Calculated properties

Crystal  Symmetry  Case  Method  Remark  Result  experimental value
SnSSe  Pmn2₁, #31  -  r²SCAN+rVV10  -  calculated lowest direct bandgap 1.141 eV  -
K₃RbBeP₂  R3m, #160  -  r²SCAN+D3(BJ)-ATM  -  direction-averaged optical dielectric constant 4.008; long-wavelength refractive index n∞ averaged over polarisation directions 2.002  -
NiRhAl2  R3m  on the lattice of NiAgAl2  GGA-PBEsol  -  wavenumber of the lowest-lying optical phonon at the Brillouin zone centre (negative if imaginary) 72.96 cm-1  -
TaAu₅  Cmmm, #65  -  HSE  -  average DOS within approximately ±0.2 eV of the Fermi level 0.484 states/eV per atom; Hill shear modulus 31.52 GPa; Young's modulus (Voigt–Reuss–Hill average) 88.91 GPa; polycrystalline Poisson's ratio ν (Hill average) 0.410; longitudinal wave speed cL in a polycrystal 3.357 km/s; transverse sound velocity vt of the polycrystalline aggregate 1.309 km/s  -
La₂OS₂  P4/nmm, #129  -  r²SCAN  -  calculated lowest direct bandgap 0.331 eV  -
CoNi₅  Cmmm, #65  lattice fixed to that of CoCu₅  r²SCAN  -  magnetic moment 0.97 Bohr magnetons per atom  -
CsCl-type TiRu  -  -  HSE  -  calculated VBM–CBM gap 0.00 eV  band gap = 0 eV (B2, a metal, no gap)
ordered Ge₀.₃Si₀.₇  Imm2, #44  under uniaxial strain of -0.5% in the [010] direction  SevenNet-l3i5 (machine-learned potential)  -  volume 21.3 Å³ per atom  -
PdPtTe10  P-1  -  LDA  -  average DOS within approximately ±0.4 eV of the Fermi level 0.438 states/eV per atom  -
Ca3CdF4Cl4  Pm  -  rVV10  -  volume 20.2 Å³ per atom  -
SrCuO6I  P312  -  SevenNet-0+D3(BJ) (machine-learned potential)  -  Hill shear modulus 33.10 GPa; Young's modulus (Voigt–Reuss–Hill average) 87.93 GPa; C11 149.7 GPa; C12 79.85 GPa; C13 53.96 GPa; C33 110.9 GPa  -
Au₂Zn  I4/mmm, #139  -  GGA-PBEsol  -  cell length a 2.965 Å; unit cell dimension c 10.83 Å; ρ 16.02 g/cc; mean NN distance 2.688 Å  -
TiCrRu₅Ir  Amm2, #38  at p = 4 GPa  r²SCAN+SOC  -  volume 13.5 Å³ per atom  -
Nb₂Ni₃  Immm, #71  lattice fixed to that of Nb₂Pt₃  MACE-MPA-0 (machine-learned potential)  -  wavenumber of the lowest-lying optical phonon at the Brillouin zone centre (negative if imaginary) -36.53 cm-1  -
Ti₂MoSn  P4/mmm, #123  -  HSE  without LO-TO splitting  highest-frequency Γ mode without LO–TO splitting 297 cm-1  -
KInC2O6  R-3  -0.8% biaxial strain in the (0001) plane  HSE  -  calculated lowest direct bandgap 6.079 eV; energy difference ΔE with respect to the unstrained lattice 0.645 meV per atom; average in-plane normal stress (+ tensile, − compressive) -0.951 GPa  -
TeAsCl  P6₃mc, #186  under uniaxial strain of -2.4% in the [11̄00] direction  rVV10  without LO-TO splitting  highest-frequency Γ mode without LO–TO splitting 248 cm-1  -
InAl4PAs4  Cm  -  PET-OMAD-S (machine-learned potential)  -  volume 23.3 Å³ per atom  -
HgSnSe  Cmme, #67  at p = 6 GPa  OFR2  -  average DOS within approximately ±0.2 eV of the Fermi level 0.140 states/eV per atom  -
MgCu4Tl  F-43m  -  r²SCAN  without LO-TO splitting  highest-frequency Γ mode without LO–TO splitting 290 cm-1  -
Na₂MoO₂Te₂  C2/c, #15  -  GGA-PBEsol  -  wavenumber of the lowest-lying optical phonon at the Brillouin zone centre (negative if imaginary) 25.13 cm-1  -
In₅GaAs₆  P31m, #157  -  r²SCAN  -  volume 27.5 Å³ per atom  -
TiNi2Ge  P63/mmc  -  r²SCAN  -  phonon-limited basal-plane resistivity at 300 K 30.49 micro-ohm cm; phonon-limited resistivity along the c axis at 300 K 105.7 micro-ohm cm; λ 0.447; electronic mean free path at T = 300 K 5.492 nm  -
SiP  R-3m  at 3 GPa  SevenNet-l3i5+D3(BJ) (machine-learned potential)  -  volume 19.1 Å³ per atom  SiP (Cmc21) at ambient pressure: volume = 20.64 Å³/atom (293 K, diffraction)
TaMoRuPt  Ama2, #40  -  r²SCAN+SOC  -  volume 15.6 Å³ per atom  -
CdSn₄S₂Se₃  R3m, #160  -  GGA-PBEsol  without LO-TO splitting  highest-frequency Γ mode without LO–TO splitting 299 cm-1  -
ordered Zr₀.₂₅Ti₀.₇₅Si  Cm, #8  -  GGA-PBEsol  -  wavenumber of the lowest-lying optical phonon at the Brillouin zone centre (negative if imaginary) 157.2 cm-1  -
ordered Mg₀.₂Cd₀.₈Se₀.₆S₀.₄  C2, #5  -  r²SCAN  -  CBM effective mass 0.15 m0  -
MgGaBi  F-43m  -  WC  without LO-TO splitting  highest-frequency Γ mode without LO–TO splitting 224 cm-1  -
WN₂  P6̄m2, #187  -  GGA-PBEsol  -  wavenumber of the lowest-lying optical phonon at the Brillouin zone centre (negative if imaginary) 563.1 cm-1; direction-averaged optical dielectric constant 13.65; long-wavelength refractive index n∞ averaged over polarisation directions 3.695  -
Mg₂CaBN₃  P6₃/mmc, #194  -0.5% (0001) biaxial strain  r²SCAN  -  volume 14.2 Å³ per atom  -
Fe3Ge  Fm-3m  +1.2% uniaxial strain along [111]  WC  -  average DOS within approximately ±0.2 eV of the Fermi level 0.841 states/eV per atom; average electron speed at the Fermi level 3.349 10⁵ m/s; near-EF spin polarization -27.99 %; max. atomic spin moment ms 2.532 Bohr magnetons  unstrained Fe3Ge (Pm-3m): ordered moment = 2.2 μB (for Fe, by magnetisation measurements)